Calculated properties

When Al4PAs3 (No. 115) (under biaxial strain of +3% in the (001) plane) is calculated with HSE, the computed min. direct gap is 1.830 eV.

When Be2SeTe (No. 122) is calculated with GGA-PBEsol, the computed min. direct gap is 2.038 eV.

When ilmenite zinc tin trioxide ([0001] axis strained uniaxially by +1.2%) is calculated with optB88-vdW, the computed min. direct gap is 1.430 eV. Measurements on unstrained ZnSnO3 (R-3) find a band gap of 3.7 eV (powder, optical absorption).

We ran HSE on SrGeTeO6 (No. 149) and found that its computed min. direct gap is 5.319 eV.

When monoclinic gallium sesquioxide (uniaxial [010] strain of +2%, laterally clamped) is calculated with PBE0, the computed min. direct gap is 4.701 eV. When unstrained Ga2O3 (β, C2/m) is measured, the smallest direct gap is 4.9 eV (ARPES).

We ran DD-RSH-CAM on wurtzite-derived Mg2PN3 (under biaxial strain of +1% in the (100) plane) and found that its computed min. direct gap is 6.845 eV.

We ran HISS on Hg3SSe2 (No. 36) and found that its computed min. direct gap is 0.458 eV.

We ran GGA-PBEsol on SrCa2O3 (No. 164) (at a pressure of 12 GPa) and found that its computed min. direct gap is 3.417 eV.

We ran HSE on ZrAuGa (No. 216) (uniaxial [001] strain of +1.5%, laterally clamped) and found that its computed min. direct gap is 0.962 eV.

When RbMgZnBO3Br2 (No. 146) is calculated with LDA+U, the computed min. direct gap is 4.194 eV.

We ran HSE on B2AsP (No. 115) and found that its computed min. direct gap is 2.031 eV.

When CsRbCa2As2 (P4mm) (on the lattice of CsRbCa2P2) is calculated with PBE0, the computed min. direct gap is 3.171 eV.

We ran GLLB-SC on InAlPSb (No. 25) (at a pressure of 1 GPa) and found that its computed min. direct gap is 0.815 eV.

When RbSrH2F (No. 123) is calculated with GGA-PBEsol, the computed min. direct gap is 2.437 eV.

When In4AlP4As (No. 44) (under biaxial strain of +1.5% in the (010) plane) is calculated with r²SCANh, the computed min. direct gap is 1.557 eV, the strain energy is 4.992 meV/atom and the mean in-plane normal stress in the tension-positive convention is 2.111 GPa.

When Sc4SeTe5 (No. 166) is calculated with HISS, the computed min. direct gap is 2.012 eV.

We ran HISS on SnSiO4 (No. 65) and found that its computed min. direct gap is 5.420 eV.

We ran HSE on Cs4Na2Li2TeSe3 (No. 42) (at a pressure of 1.5 GPa) and found that its computed min. direct gap is 3.392 eV.

When MgPb2Ge2S5 (No. 160) is calculated with HSE, the computed min. direct gap is 0.928 eV and the hole effective mass (harmonic mean over directions) is 0.188 m_e.

We ran GW (G₀W₀@PBEsol) on Mg2STe (No. 122) (at a pressure of 1 GPa) and found that its computed min. direct gap is 3.834 eV.

When BeZn2CdS4 (No. 111) (keeping the BeZn2CdSe4 lattice) is calculated with GW (G₀W₀@r²SCAN), the computed min. direct gap is 2.982 eV.

We ran MS1 on BaB2HfO6 (No. 148) and found that its computed min. direct gap is 5.288 eV.

When Li2NaNbSe4 (No. 121) is calculated with GGA-PBEsol (remark: doubtful: the cells may differ in a second way, such as a distortion that only some of them made, so their differences needn't come from the stated change), the computed min. direct gap is 1.093 eV.

We ran DD-PBE0 on anatase titanium(IV) oxide (No. 141) (uniaxial [100] strain of +1.5%, laterally clamped) and found that its computed min. direct gap is 3.867 eV. When unstrained TiO2 (anatase, I41/amd) is measured, the smallest direct gap is 3.98 eV (experiment quoted from earlier work).